crystal	space group	system	observed	method	remark	result
CdI2-type MgCl₂	-	-	MgCl2 (R-3m): band gap 9.2 eV	GW (G0W0 from PBE)	-	calculated band gap 8.1 eV
Ge3 S2 Se2 Sn1	Pm, monoclinic	-	-	rev-vdW-DF2	-	volume 23 Å³ per atom
K1 La1 O6 Ti2	Amm2, orthorhombic	(001) plane strained biaxially by +1%	-	GGA-PBEsol	-	calculated smallest direct gap 2.058 eV
tetragonal ZrO₂	-	-	ZrO2 (tetragonal, P42/nmc): smallest direct gap 5.87 eV (film, nanostructure, 5 nm layers in Al2O3 nanolaminate, Al2O3 absorption subtracted, optical transmission and reflection)	GW (G0W0 from PBEsol)	-	calculated smallest direct gap 5.787 eV
WVB2	Pmm2	-	-	GGA-PBE	-	density of states within about 0.2 eV of the Fermi level 0.586 states/eV per atom; mean Fermi velocity 3.904 10⁵ m/s
Ga1 In1 O6 Sc2	R3, rhombohedral	(0001) plane strained biaxially by -2.4%	-	GGA-PBEsol	-	mean in-plane stress, positive in tension -8.813 GPa
CsRbCr2F8	Pmmn	-	-	r²SCAN	-	largest spin moment on one atom 2.850 μB
Sn3MgO4	Amm2	+0.8% biaxial strain in the (001) plane	-	PBE+D3(BJ)	-	energy relative to the unstrained cell 0.918 meV/atom; mean in-plane stress, positive in tension 1.203 GPa
Al1 Ca1 La1 O4	I4mm, tetragonal	(110) plane strained biaxially by +3%	-	GGA-PBE	-	calculated band gap 2.9 eV
Ge2 Th3	P4/mbm, tetragonal	-	-	GGA-PBEsol	-	lowest optical phonon at the zone centre (negative if imaginary) 63.39 cm⁻¹
Be1 Co2 O3	Imm2, orthorhombic	(001) plane strained biaxially by -2%	-	GGA-PBE	-	calculated smallest direct gap 0.331 eV
Ag2 Pd1 Sn1	Pm, monoclinic	(100) plane strained biaxially by -1%	-	GGA-PBE	-	density of states within about 0.2 eV of the Fermi level 0.363 states/eV per atom; energy relative to the unstrained cell 1.385 meV/atom; mean in-plane stress, positive in tension -1.143 GPa
Al2 Fe3 Ho5	I2₁3, cubic	-	-	GGA-PBE	-	lattice constant a 9.377 Å
Ni1 Pd5 Te6	P3̄m1, trigonal	uniaxial strain ∥ [0001]: -0.75%	-	GGA-PBE	-	density of states within about 0.4 eV of the Fermi level 0.581 states/eV per atom; energy relative to the unstrained cell 0.365 meV/atom; uniaxial stress, positive in tension -0.754 GPa
Ba3 Hf1 O9 Sn2	Pmmm, orthorhombic	in the unit cell of Ba₃HfTi₂O₉	-	mBJ	-	mean electron effective mass 0.34 electron masses
rock-salt SnAs	Fm-3m	+1.2% shear strain between [110] and [001]	-	GGA-PBE	doubtful	density of states within about 0.2 eV of the Fermi level 0.348 states/eV per atom
Cl1 P1 Si1	Ima2, orthorhombic	-	-	PBE+D3(BJ)	without LO-TO splitting	highest zone-center phonon frequency 618 cm⁻¹
O3 Pb1 Sn1	P4mm, tetragonal	-	-	LDA	doubtful; without LO-TO splitting	highest zone-center phonon frequency 673 cm⁻¹
Al1 B1 P2	P3̄m1, trigonal	-	-	LDA	-	density of states within about 0.2 eV of the Fermi level 0.299 states/eV per atom
Ba2 Hf1 O12 Sc4 Zr1	Pm, monoclinic	-	-	GGA-PBEsol	-	hole mass (harmonic mean over directions) 1.512 m_e
Li2TaNbO6	R-3	+2% uniaxial strain along [1-100]	-	GGA-PBEsol	-	mean transverse strain -0.431 %
Ga1 In1 N1 Sb1	P3m1, trigonal	(0001) plane strained biaxially by +3%	-	r²SCAN	-	density of states within about 0.2 eV of the Fermi level 0.168 states/eV per atom
Na2Au	I4/mcm	-	volume 25.31 Å³/atom (diffraction)	GGA-PBE	-	volume 26 Å³ per atom
ScInN2	P4/mmm	+3% uniaxial strain along [001]	-	GGA-PBEsol	-	mean transverse strain -0.745 %